Computed values

ZnAl2Se2S2 (C2) by G0W0 with spin-orbit coupling -> calculated band gap 4.2 eV
Os<sub>2</sub>Nd<sub>2</sub>Ce (Immm, no. 71) by DFT-r2SCAN (remark: 4f levels left out) -> calculated band gap 0.0 eV
SrRbBO<sub>3</sub> (P2<sub>1</sub>3, no. 198) by DFT-r2SCAN -> calculated band gap 3.6 eV
MoCs<sub>2</sub>S<sub>4</sub> (Pnma, no. 62) by DFT-HSE06 -> calculated band gap 2.5 eV
Ag<sub>3</sub>PS<sub>4</sub> (Pmn2<sub>1</sub>, no. 31) by DFT-HSE06 -> calculated band gap 2.2 eV [experimental value: band gap 2.43 eV (powder, diffuse reflectance)]
VHfF<sub>6</sub> (Fm-3m, no. 225) by DFT-HSE06 -> calculated band gap 3.8 eV
Mn<sub>6</sub>SbO<sub>12</sub> (P-1, no. 2) by DFT-HSE06 -> calculated band gap 0.8 eV
BeMgSi<sub>2</sub>P<sub>4</sub> (I-4, no. 82) by DD-RSH-CAM -> calculated band gap 2.1 eV
CaHgZn2S4 (I-42m) by GW (G0W0 from HSE06) -> calculated band gap 3.2 eV
Al<sub>2</sub>BeSiN<sub>4</sub> (Pc, no. 7) by DFT-HSE06 -> calculated band gap 6.4 eV
double perovskite OsLa<sub>2</sub>NaO<sub>6</sub> by DFT-HSE06 -> calculated band gap 2.6 eV
Ir<sub>5</sub>Sr<sub>2</sub>B<sub>4</sub> (Fmmm, no. 69) by DFT-r2SCAN -> calculated band gap 0.0 eV